DFT results

Ga6N5P (No. 156)
functional: r2SCAN
V/N: 12.7 Å^3/atom

intermetallic ZrSn2 (No. 70)
functional: PBEsol
V/N: 22.4 Å^3/atom

Al8O8TeSe3 (No. 12), under an applied pressure of 7.5 GPa
functional: PBEsol
V/N: 14.5 Å^3/atom

rock-salt AgCl
functional: PBE
V/N: 22.0 Å^3/atom
experiment: volume 21.33 Å³/atom (diffraction)

α-Co (No. 194)
functional: PBE
V/N: 10.9 Å^3/atom
experiment: volume 11.08 Å³/atom (diffraction)

chromium titanium nitride (Cr3TiN) (No. 166)
functional: PBE
V/N: 11.5 Å^3/atom

PbPtSeTe (No. 123)
functional: r2SCAN
V/N: 24.8 Å^3/atom

layered perovskite TiSr2O4, -0.75% (100) biaxial strain
functional: rigid-ion Morse (force field)
V/N: 13.7 Å^3/atom
experiment: unstrained TiSr2O4 (I4/mmm): volume 13.58 Å³/atom (diffraction)

kesterite-type SnZnCu2S4, +3% (001) biaxial strain
functional: PET-OMat-S (machine-learned potential)
V/N: 20.8 Å^3/atom
experiment: unstrained SnZnCu2S4 (I-4): volume 20.02 Å³/atom (293 K, diffraction)

zinc tin sulfide (ZnSn4S5) (No. 139)
functional: PBEsol
V/N: 23.0 Å^3/atom

Ga7As6Sb (No. 119), -0.8% (001) biaxial strain
functional: GFN1-xTB (tight binding)
V/N: 24.6 Å^3/atom

Ba3CdNb2O9 (P-3m1)
functional: PBE
V/N: 14.9 Å^3/atom

BiPbSbTe4 (No. 119), under an applied pressure of 2 GPa
functional: GFN1-xTB (tight binding)
V/N: 30.4 Å^3/atom

CuKH2O2 (No. 5), under an applied pressure of 2.5 GPa
functional: PET-OMAD-S (machine-learned potential)
V/N: 12.1 Å^3/atom

AsNbS4 (No. 82)
functional: PBEsol
V/N: 25.5 Å^3/atom

indium gallium aluminum antimonide (InGa2AlSb4) (No. 25), -1.6% (001) biaxial strain
functional: LDA
V/N: 29.2 Å^3/atom